Simulation summary

crystal, space group, system, theory, remark, result, experiment
NiFe intermetallic, Pmma, "(001) facet, thickness t = 4.3 Å", DFT-PBEsol, -, work function 4.7 eV, -
hcp In, -, -, DFT (r2SCAN), -, volume 27 Å³ per atom, In (I4/mmm): volume = 26.14 Å³/atom (diffraction)
beta-InGaO3, -, "(001) facet, thickness t = 11.8 Å", HSE06@PBE, -, calculated smallest direct gap 2.183 eV, "bulk InGaO3 (β-Ga2O3 type, C2/m): band gap = 3.3 eV (approximate)"
rutile SnO2, -, "(001) facet, thickness t = 4.9 Å", DFT (r2SCAN), -, calculated smallest direct gap 1.049 eV, bulk SnO2 (P42/mnm): band gap = 3.6 eV (bulk)
chromium silicide CrSi, P213, "(001) facet, thickness t = 11.4 Å", DFT-PBEsol, doubtful, density of states within about 0.2 eV of the Fermi level 1.031 states/eV per atom, -
tin zinc oxide Sn3ZnO4, P-1, "neutral vacant tin site (Vac_Sn) (site 2 of 3), supercell size: 32 atoms", PBE+D3(BJ), -, mean outward shift of the defect site's first shell of neighbours 0.134 Å; largest shift of a host atom 0.509 Å, -
zinc-blende CdSe, F-43m, -, hybrid DFT (HSE06), -, calculated smallest direct gap 1.451 eV, "band gap = 1.7 eV (zincblende, 300 K)"
HfZrCN, R3m, "Na substituting for Hf, 1 in 7", DFT-PBE, -, density of states within about 0.4 eV of the Fermi level 0.193 states/eV per atom, -
RhCo intermetallic, R-3m, "(10-11) facet, thickness t = 9.0 Å", DFT-PBE, -, calculated band gap 0.0 eV, -
Nb1 S2 Se2 Sn1, P3m1, "nitrogen-on-sulfur substitution (N_S) (next to 3 Nb), sublattice concentration 1/8", PET-MAD-S 1.6 (machine-learned potential), doubtful: it includes the strain energy of another functional's geometry, substitution energy 0.6 eV, -
Hf2ReZn, Fm-3m, -, DFT-PBEsol, -, density of states within about 0.2 eV of the Fermi level 0.511 states/eV per atom; mean Fermi velocity 3.970 10⁵ m/s, -
palladium nickel silicide PdNiSi2, P21/m, "neutral vacant silicon site (Vac_Si) (8-fold site), 32-atom supercell, referenced to the pure elements", PET-OMat-S (machine-learned potential), -, formation energy 1.1 eV, -